First-principles data

| Compound | Space group | Case | Method | Remark | Result | measured |
|---|---|---|---|---|---|---|
| Tl2SnPbBr6 | R3 | - | r²SCAN | - | average electron effective mass 0.64 m₀ | - |
| YScO4 | Cm | +2% biaxial strain in the (010) plane | r2SCAN+D3(BJ)-ATM | - | ε∞ (isotropic average) 4.187; orientationally averaged refractive index in the long-wavelength limit 2.046 | - |
| scheelite-type CaZnF4 | - | - | DSH | - | calculated lowest direct band-gap energy E_dir 11.48 eV | - |
| Ta5Nb3Pt2 | Amm2 | - | PBEsol | - | vL (polycrystal) 4.353 km/s; vt (polycrystal) 1.921 km/s; Debye temperature derived from elastic moduli 250.9 K | - |
| BeS | P-3m1, trigonal | - | optB86b-vdW | - | lowest zone-center optical phonon frequency (negative if imaginary) 162.0 cm^-1 | - |
| Rb2SnBr6 | I4/m, tetragonal | - | PBEsol | - | lowest zone-center optical phonon frequency (negative if imaginary) 20.88 cm^-1; ε∞ (isotropic average) 3.647; orientationally averaged refractive index in the long-wavelength limit 1.910 | - |
| CrGe2 | P6222, hexagonal | - | PBEsol | doubtful: the gap is so narrow that the bands may be inverted | hole effective mass (harmonic mean over directions) 1.129 m₀ | - |
| RbHS | P21/m, monoclinic | - | r²SCAN | - | static dielectric constant ε0 5.8 | - |
| AcAgOS | P4/nmm | - | HSE06 | - | average volume per atom 20.1 Å3/atom | - |
| Mg2ScAg | F-43m, cubic | - | PBEsol | - | elastic stiffness coefficient c44 55.35 GPa; ħω_p (directional average) 3.774 eV; directionally averaged resistivity–mean free path product 16.50 10⁻¹⁶ Ω m²; polycrystalline Poisson's ratio ν (Hill average) 0.285; vL (polycrystal) 4.913 km/s; vt (polycrystal) 2.696 km/s | - |
| 1T-TiSe2 | - | - | rVV10 | - | DOS near EF (about ±0.2 eV) 0.337 states/eV per atom; mean Fermi speed 3.320 10⁵ m/s | - |
| alpha-WCl6 | - | at a pressure of 2 GPa | rVV10 | - | average volume per atom 23.0 Å3/atom | WCl6 (R-3) at ambient pressure: volume = 25.50 Å³/atom (diffraction) |